Simulation summary

| formula | space group | lab value | method | result |
|---|---|---|---|---|
| Ba2PdCrO6 | P-3m1 | - | r2SCAN meta-GGA | number of electrons in occupied 2p states per O atom 5.0; mean energy of the filled oxygen 2p states measured from the valence band edge -3.15 eV |
| La3Ir3Si | C2/m | - | r2SCAN meta-GGA | L* (CIELAB colour) 78; CIE 1976 a* coordinate 0.00; b* (CIELAB color) -1; C* (CIELAB color) 1 |
| YSc3 | P-6m2 | - | r2SCAN meta-GGA | volume 27 Å³/atom |
| KAgPb2I6 | R3 | - | r²SCAN+rVV10 | ⟨q_Bader⟩(K) 0.82 e; ⟨q_Bader⟩(Ag) 0.42 e; ⟨q_Bader⟩(Pb) 1.02 e; ⟨q_Bader⟩(I) -0.55 e |
| KEuIrH6 | F-43m | - | r2SCAN meta-GGA | heat of formation -0.6 eV/atom |
| BaZnMn2F8 | P2/m | - | r²SCAN+U | bulk modulus B0 54 GPa |
| GdInSe2 | R-3m | - | r²SCAN+rVV10 | computed Eg^dir 0.94 eV |
| LiFePO4 | Cmcm | LiFePO4 (olivine, Pnma): bulk modulus 91.5 GPa (powder, equation of state) | r²SCAN+U | dE_g/dP -14.1 meV/GPa; computed volume deformation potential of the band gap aV 1.64 eV; computed volume deformation potential of the minimum direct band gap 1.55 eV; d(log moment)/d(log volume) 0.05; bulk modulus −V(∂P/∂V) 117 GPa |
| Ba6AsS2I3 | C2/m | - | r²SCAN+rVV10 | distance between the nearest barium and sulfur atoms 3.16 Å; distance between the nearest barium and arsenic atoms 3.19 Å; distance between the nearest barium and iodine atoms 3.55 Å |
| Cr2N | P2/c | - | r2SCAN meta-GGA | distance between the nearest chromium and nitrogen atoms 1.99 Å |
| Ti3TaPd2 | P4/mmm | - | r2SCAN meta-GGA | Pd quadrupolar coupling magnitude 81.1 MHz; highest ν_NQR(Pd) 24.3 MHz |
| Cs2LiIrF6 | Fm-3m | - | r²SCAN with spin–orbit coupling | SO split-off energy 0.75 eV; valence-band spin-splitting energy 0.00 meV; VB spin-splitting coefficient α 0.00 eV Å; conduction-electron spin splitting 0.00 meV; conduction-band spin-splitting constant α 0.00 eV Å |